Calculated properties

crystal, symmetry, experimental value, theory, volume [Å³/atom]
P1 Pd4, "Pm, no. 6", -, r²SCAN, 15
Pd3 Si1, "I4/mcm, no. 140", -, r²SCAN, 14
Mg1 N2 O4 Zr3, "P1, no. 1", -, r²SCAN, 12
Mn2 S5 Si1 Zn1, "C222_1, no. 20", -, r²SCAN+rVV10, 21
Sb3 Sn1 Sr1 Y1, "P2_1/m, no. 11", -, r²SCAN, 34
SmGdCrNiSi4, Pmmn, -, r²SCAN, 17
Mn2 O6 Si1, "P4_2/mnm, no. 136", -, HSE, 9
Ba2 Ga1 Se3, "P-1, no. 2", -, r²SCAN, 36
GeSb2Se5, Pnma, -, r²SCAN+rVV10, 28
O1 Se3 Zr2, "R-3m, no. 166", -, r²SCAN+rVV10, 22
Mg1 Mo2 N4 Zn1, "Pm, no. 6", -, r²SCAN, 10
Hg1 Mn2 Sn1, "P4/mmm, no. 123", -, r²SCAN+rVV10, 18
Al1 C3 N5, "P2_12_12_1, no. 19", -, r²SCAN+rVV10, 10
CuPtSe2, C2/m, -, r²SCAN+rVV10, 20
ScGaO, R-3, -, r²SCAN, 14
Ca1 Co3 Cu5, "P3m1, no. 156", -, r²SCAN, 13
L12 scandium trialuminide, -, -, r²SCAN, 17
Cu3Nb2N3S, P21, -, r²SCAN+rVV10, 12
F2 Se1 Zr1, "P-1, no. 2", -, r²SCAN+rVV10, 17
C1 Cr6, "P2_1/m, no. 11", -, r²SCAN, 12
Ni1 O6 Ru1 Ta1, "Cmmm, no. 65", -, r²SCAN+U, 11
ferroelectric orthorhombic hafnium oxide, -, HfO2 (P21/c): volume = 11.53 Å³/atom (diffraction), r²SCAN, 11
In1 N6 Ta3, "Pna2_1, no. 33", -, r²SCAN, 12
Ga5BiP4, P1, -, r²SCAN+rVV10, 21